First-principles data

According to DFT-r2SCAN, Ta2LaKO6 in P4/mmm has a density of electronic states g(E) within roughly 0.2 eV on either side of the Fermi level of 0.267 states/eV per atom.

At the PBE+D3(BJ) level, PtTiTe4 in P2/m shows a density ρ of 8.192 g/cm3, a ⟨dNN⟩ of 2.723 Å, a cell parameter a of 5.813 Å, a lattice constant b of 3.914 Å, a lattice parameter c of 6.711 Å and a conventional-cell β of 90.47 deg.

According to SevenNet-l3i5+D3(BJ) (machine-learned potential), Ga3B3N5As in Cm (uniaxial strain ∥ [100]: +1.6%) has a strain energy per atom of 0.728 meV atom⁻¹ and a σ_uniaxial (tensile > 0) of 1.288 GPa.

At the DFT-r2SCAN level, HfSiO4 in Fmmm shows a longest Hf bond length in the first coordination shell of 1.939 Å.

At the DFT-PBE level, Ga3Co2Tb in Cmcm shows a V/N of 15.9 Å³ per atom.

According to DFT-PBE, an ultrathin sheet of MoSSe (remark: doubtful) has an ionization potential of 6.03 eV.

According to DFT-PBE, GaCuSTe in Pm has an enthalpy of formation of -0.18 eV atom⁻¹.

According to DFT-r2SCAN, cinnabar HgTe (-2% isotropic strain within the (0001) plane) (remark: without LO-TO splitting) has a highest optical phonon frequency at Γ of 175 1/cm. In the lab, HgTe (zinc blende, F-43m) shows a highest zone-centre phonon of 116 cm⁻¹ (film, 1.5 K, resonant Raman scattering).

According to PBE+D3, wurtzite LiF in P63mc has a V/N of 10.0 Å³ per atom. Experiment gives LiF (Fm-3m) a volume of 8.17 Å³/atom (diffraction).

According to DFT-PBEsol, ordered Ba0.5Ca0.5NbO3 in Amm2 has an enthalpy of formation of -2.92 eV atom⁻¹.

At the DFT (LDA) level, SnZrSe4 in P-3m1 (at the lattice parameters of VSnSe4) shows a theoretical bandgap of 0.00 eV.

According to DFT-PBEsol, Ba2TiNbO6 in P4/mmm has a density ρ of 6.504 g/cm3, a ⟨dNN⟩ of 2.167 Å, a cell parameter a of 4.029 Å, a lattice parameter c of 8.044 Å and an average nearest-neighbor distance at the 12-coordinate Ba site of 2.848 Å.

At the PET-OMAD-S (machine-learned potential) level, CuAu-type InCuS2 (uniaxial strain ∥ [100]: +1%) shows a softest optical mode frequency at q = 0 (negative if unstable) of 61.05 1/cm.

According to MACE-MPA-0 (machine-learned potential), V2MnCoAs2 in R3m has a single-crystal elastic constant C44 of 51.83 GPa.

At the DFT-PBEsol level, ZrPbO3 in P4mm shows a ΔE relative to I4/m of -49.35 meV atom⁻¹.

According to DFT-r2SCAN, WHfO5 in C2 (+3.6% isotropic strain within the (100) plane) has a theoretical lowest direct bandgap of 2.673 eV.

At the RPBE level, InAgTe2 in P3m1 shows an electronic DOS g(EF) of 0.224 states/eV per atom and an average electron speed at the Fermi level of 2.325 10⁵ m/s.

According to DFT-PBEsol, SnMgPb3S5 in I4mm (+3% biaxial strain in (100), no Poisson relaxation) has a ⟨dNN⟩ of 2.690 Å, a shortest Sn–X distance (X in the first shell) of 2.623 Å and a longest Sn bond length in the first coordination shell of 3.378 Å.

According to GFN1-xTB (tight binding), Ti2CN in Cm has an energy relative to the ordered C2/m structure of 2.293 meV atom⁻¹.

According to rev-vdW-DF2, WMo3Te8 in Imm2 (-1.5% biaxial strain in the (010) plane, other dimensions held) has a theoretical bandgap of 0.68 eV.

At the DFT-r2SCAN level, NbVO4 in I-4m2 (spin-unpolarized) shows a density of electronic states g(E) within roughly 0.4 eV on either side of the Fermi level of 0.525 states/eV per atom and a ΔE with respect to the FM-initialized state of 884.6 meV per V atom.

According to DFT-PBEsol, InGa2As3 in P3m1 (+0.8% biaxial strain in the (10-10) plane) (remark: doubtful: the gap is so narrow that the bands may be crossed or inverted) has a theoretical bandgap of 0.02 eV.

According to DFT-PBE, Ti2CaO4 in Cmcm (uniaxial strain ∥ [010]: -0.8%) has a longest Ti bond length in the first coordination shell of 2.122 Å and a mean strain normal to the load axis of 0.249 %.

At the DFT-PBEsol level, BiAgS2 in R-3m shows a V/N of 21.2 Å³ per atom. When BiAgS2 (P-3m1) is measured, the volume is 22.79 Å³/atom (diffraction).

At the DFT-PBEsol level, L12 PtFe3 in Pm-3m shows a net spin moment of 2.02 μB per atom. In experiments on it, the saturation moment per atom is 2.15 μB.

According to TPSS, Ti2TaW3 in P3m1 (-0.8% biaxial strain in the (0001) plane) has a density of electronic states g(E) within roughly 0.2 eV on either side of the Fermi level of 1.048 states/eV per atom.

At the GW (G₀W₀@PBE) level, cubic perovskite ZnKF3 shows a theoretical lowest direct bandgap of 8.436 eV.

According to DFT-PBE, Mn3MgSe4 in P-4m2 has a net spin moment of 0.00 μB per atom.

According to DFT (LDA), HfVCN in R3m has a density of electronic states g(E) within roughly 0.2 eV on either side of the Fermi level of 0.443 states/eV per atom and an average electron speed at the Fermi level of 4.054 10⁵ m/s.

At the DFT-PBE level, rock salt LiCl (remark: doubtful) shows a directionally averaged hole effective mass (harmonic mean) of 1.195 mₑ.

According to DFT-PBEsol, TiSiN2O in Cc (+2.4% isotropic strain within the (010) plane) has a V/N of 14.4 Å³ per atom.

According to HSE06@PBE, MgGaAlO4 in Imma has a theoretical lowest direct bandgap of 5.693 eV.